C9H11O3N (P1): calculated and measured properties

Volume
- calculated, HSE06+D3: 9.048 Å³/atom
- calculated, r2SCAN+rVV10: 8.638 Å³/atom
- calculated, optPBE-vdW: 9.262 Å³/atom
- calculated, PET-MAD-S 1.6+D3(BJ) (machine-learned potential): 9.019 Å³/atom
- calculated, HSE06+D3(BJ): 9.155 Å³/atom
- calculated, rVV10: 8.967 Å³/atom
- calculated, optB88-vdW: 8.823 Å³/atom
- calculated, r2SCAN+D3(BJ): 8.949 Å³/atom
- calculated, DFT-LDA: 8.22 Å³/atom
- expt.: 9.32 Å³/atom (173 K, diffraction)